[r²SCAN] MgZr3Pt2AuAl2 [Amm2]: mean atomic volume = 18.4 Å^3/atom
[rMS-RPBEl] Rh2In3 [P-3m1], at 4 GPa: mean atomic volume = 18.7 Å^3/atom
[PET-OMat-S (machine-learned potential)] CdSiPBi [I212121]: mean atomic volume = 27.6 Å^3/atom
[HSE06] Pt2Ge2TeS [P21], at 20 GPa: mean atomic volume = 16.8 Å^3/atom
[MACE-MPA-0 (machine-learned potential)] Nb3Rh [Pm-3n, #223], -2% isotropic strain within the (111) plane: mean atomic volume = 17.0 Å^3/atom; vs experimental value: unstrained Nb3Rh (Pm-3n): volume 16.73 Å³/atom (diffraction)
[r²SCAN] YbMg2Sb2 [P-3m1, #164]: mean atomic volume = 27.9 Å^3/atom; vs experimental value: volume 28.24 Å³/atom (diffraction)
[PET-OMAD-S (machine-learned potential)] CuPt-ordered GaAlAs2, under 1 GPa: mean atomic volume = 22.5 Å^3/atom
[optPBE-vdW] Zr2TiS2Se4 [C2/m, #12]: mean atomic volume = 24.5 Å^3/atom
[MEAM (force field)] rock-salt NbC, +1% isotropic strain within the (110) plane: mean atomic volume = 12.0 Å^3/atom; vs experimental value: unstrained NbC (Fm-3m): volume 11.16 Å³/atom (diffraction)
[GAM] InAl4P4Sb [R3m, #160], uniaxially strained by +3% along [11-20]: mean atomic volume = 23.8 Å^3/atom
[HSE06+D3(BJ)] TeS2 [C2]: mean atomic volume = 25.3 Å^3/atom
[r²SCAN] MgScCuZn [F-43m, #216]: mean atomic volume = 16.7 Å^3/atom
[PBEsol+D3(BJ)] NaBaSF [P4/nmm, #129], uniaxially strained by +3.6% along [001]: mean atomic volume = 21.6 Å^3/atom
[LDA] Rb2TeCl4I2 [I4/mmm, #139], under 4.5 GPa: mean atomic volume = 27.6 Å^3/atom
[PET-OMat-S (machine-learned potential)] GaAlAsSb [Pmm2, #25], under 4.5 GPa: mean atomic volume = 25.0 Å^3/atom
[PBEsol] HfTi2GeO8 [Cmmm]: mean atomic volume = 10.6 Å^3/atom
[PBEsol] TiMo2Sb [Ama2, #40]: mean atomic volume = 16.2 Å^3/atom
[optB86b-vdW] SbPO4 [Cmcm, #63]: mean atomic volume = 13.4 Å^3/atom
[PBEsol] ZnAl2O4 spinel [Fd-3m], -1.5% uniaxial strain along [110]: mean atomic volume = 9.4 Å^3/atom; vs experimental value: unstrained ZnAl2O4 (Fd-3m): volume 9.44 Å³/atom (diffraction)
[LDA+SOC] Ba2PoTe [P4/mmm, #123]: mean atomic volume = 41.9 Å^3/atom
[rVV10] alpha-PtO2 [P-3m1]: mean atomic volume = 11.9 Å^3/atom
[vdW-DF2] AlB2N3 [P3m1, #156], under 3 GPa: mean atomic volume = 7.6 Å^3/atom
[SevenNet-l3i5 (machine-learned potential)] BaMoSbO6 [P312, #149]: mean atomic volume = 16.3 Å^3/atom
[r2SCAN+SOC] CsPbTlCl6 [P312, #149]: mean atomic volume = 38.1 Å^3/atom
[BLYP] Na2Bi2O2SSe [P4mm]: mean atomic volume = 20.7 Å^3/atom
[PET-OMat-S (machine-learned potential)] Ti2WNi [P4/mmm, #123]: mean atomic volume = 14.9 Å^3/atom
[PBEsol+D3(BJ)] KHI2 [I4/mcm, #140]: mean atomic volume = 30.5 Å^3/atom
[r²SCAN] MnCo4Pd [P2/m, #10]: mean atomic volume = 12.2 Å^3/atom
[vdW-DF-cx] Cu2Al3 [P-3m1, #164], uniaxially strained by +2% along [11-20]: mean atomic volume = 15.0 Å^3/atom
[PBEsol] MgGa2HfO6 [R3, #146]: mean atomic volume = 10.5 Å^3/atom
[r²SCAN] MgAu2GeS2Se2 [C2, #5]: mean atomic volume = 24.8 Å^3/atom
[PET-OMat-S (machine-learned potential)] CaNiAgSi2 [I-4m2, #119]: mean atomic volume = 17.3 Å^3/atom